DFT results

CsCNS(100) surface in Pnma, No. 62, film thickness 11.9 Å
functional: PBEsol
calculated E<sub>gap</sub>: 4.27 eV

polar orthorhombic ZrO<sub>2</sub>(100) surface, film thickness 5.3 Å
functional: HSE06@PBE
calculated E<sub>gap</sub>: 5.66 eV
measured: ZrO2 (phase not stated): band gap = 5.8 eV (gate oxide)

Cd<sub>3</sub>F<sub>2</sub>Br<sub>4</sub>(100) surface in I4/mmm, No. 139, film thickness 16.2 Å
functional: PBE
calculated E<sub>gap</sub>: 1.78 eV

SnO<sub>2</sub>(0001) surface in P3<sub>2</sub>21, No. 154, film thickness 8.3 Å
functional: HSE06
calculated E<sub>gap</sub>: 3.41 eV
measured: bulk SnO2 (P42/mnm): band gap = 3.64 eV

RbF, (001) film, about 11 Å thick, with Ag for the outermost Rb
functional: HSE06
calculated E<sub>gap</sub>: 3.73 eV

L11 NiCu in R-3m, (11-20) surface, 7.4 Å film
functional: BLYP
calculated E<sub>gap</sub>: 0.00 eV

MgHf<sub>2</sub>O<sub>5</sub>(001) surface in Cmcm, No. 63, film thickness 15.5 Å
functional: HSE06@PBE
calculated E<sub>gap</sub>: 5.20 eV

β-AlGaO<sub>3</sub>
functional: PBE0@PBE
calculated E<sub>gap</sub>: 5.62 eV
measured: AlGaO3 (alloy, R-3c): band gap = 6.45 eV (film, XPS energy-loss onset)

GeSnO<sub>4</sub> in Cmmm, No. 65
functional: HSE06@PBE
calculated E<sub>gap</sub>: 2.43 eV

GaTe in R3m, No. 160
functional: optB88-vdW
calculated E<sub>gap</sub>: 0.16 eV
measured: GaTe (layered, C2/m): band gap = 1.8 eV (0 K)

CaMn<sub>5</sub>S<sub>6</sub> in C2/m, No. 12
functional: LDA
remark: not the ground state
calculated E<sub>gap</sub>: 0.00 eV

InAl2P3 in Cmc21, (100) surface, 12.0 Å film
functional: HSE06@PBE
calculated E<sub>gap</sub>: 2.51 eV

MoReS<sub>4</sub> in Cm, No. 8, freestanding sheet, 2 monolayers
functional: optB88-vdW
calculated E<sub>gap</sub>: 0.00 eV

Ge2SeTe in P21/m, sheet, 1 layer
functional: HSE06@PBE
calculated E<sub>gap</sub>: 1.43 eV

CoAl<sub>2</sub>(11-20) surface in P-3m1, No. 164, film thickness 6.9 Å
functional: PBEsol
calculated E<sub>gap</sub>: 0.00 eV

rhombohedral GeTe(11-20) surface, film thickness 8.3 Å
functional: revPBE+SOC
calculated E<sub>gap</sub>: 0.53 eV
measured: bulk GeTe (distorted rock salt, R3m): band gap = 0.6 eV